First-principles data

At the DFT (r2SCAN) level, Hf6NiAl2 (space group P-62m, #189) shows a magnetization M of 0.0 μB/atom.
According to hybrid DFT (HSE06), K2LiGaF6 (space group Fm-3m, #225) has a calculated electronic band gap of 9.0 eV.
At the DFT (r2SCAN) level, Mn3Pd7 (space group C2/m) shows a max. atomic moment of 4.20 Bohr magnetons, a μ0M of 0.00 T, an absolute spin polarisation at the Fermi level of 0.00 % and an energy of the lowest non-ferromagnetic order relative to the ferromagnetic state of -46 meV per magnetic atom.
At the the Bethe-Salpeter equation for an X-ray absorption spectrum (on r²SCAN's bands) level, NaSbS2 (space group C2/c, #15) shows a BSE-calculated cross-section σ at the first peak of the sulfur K-edge NEXAFS spectrum of 0.28 Mb.
According to hybrid DFT (HSE06), Ag2MgGeS4 (space group Pc) has a volume of 23 Å^3/atom.
At the Boltzmann equation in r²SCAN+U, with As's mass set to 121.8 level, ScCrAsO6 (space group Cc) (temperature: 300, mass of: As, mass: 121.8) (remark: without scattering by spins) shows a κ_lat,b(300 K) from r²SCAN+U BTE calculations with the mass of one atomic species changed of 10.33 W/(m·K) and a κph ∥ c (300 K, phonon BTE, r2SCAN+U, mass of one atomic species changed) of 7.27 W/(m·K).
According to r²SCAN with independent particles and HSE06's gap, Cd3Ru2O9 (space group P-1) has a spread in the absorption edge across light polarizations of 0.02 eV, an IPA optical dielectric constant of 7.39, a theoretical maximum solar cell efficiency for a film 30 nm thick of 19.0 % and an absorption coefficient at 589 nm of 21.89 per μm.
At the DFT-PBEsol level, a TlPaO3(310) slab (space group Pm-3m, #221) shows a surface energy per unit area of 0.9 J/m².
At the DFT (LDA) level, PdGeSe (space group P213, #198) shows a shear elastic modulus of 57 GPa and a Young's modulus of elasticity of 148 GPa.
According to DFT (r2SCAN), WMn2B4 (space group Immm, #71) has a shear elastic modulus of 210 GPa and a Young's modulus of elasticity of 503 GPa.
At the r²SCAN+rVV10 level, LiGeNbO5 (space group Pnma) shows a formation energy from the elements of -2.5 eV/atom.
According to DFT (r2SCAN), pyrochlore La2Ti2O7 has a volume of 13 Å^3/atom. As measured, La2Ti2O7 (P21) has a volume of 12.65 Å³/atom (diffraction).
At the DFT (r2SCAN) level, Ni5Ge3 (space group C2/c) shows an ωp,mid/ωp,max (principal values) of 0.99, a solar-weighted absorptance of a planar surface of 42 %, a T_vis (daylight, 10 nm thick film) of 36 %, a quasi-static Q_LSPR (−ε1/ε2) at 250 nm of 0.00, a reflectance at 250 nm of 46 % and an absolute reflectance anisotropy between polarizations at 250 nm of 1 points.
At the DFT (r2SCAN) level, the (201) surface of SmPd2Ge (space group Pnma) shows an electron work function of 3.8 eV.
According to DFT (r2SCAN), an orthorhombic Y2TiO5(010) slab (space group Pnma, #62) has a surface energy per unit area of 1.2 J/m².
At the r²SCAN+D4 level, Ge2Te3 (space group P1, #1) (temperature: 100) shows a lattice thermal conductivity along the c axis at 100 K (BTE, r2SCAN) of 0.86 W/(m·K).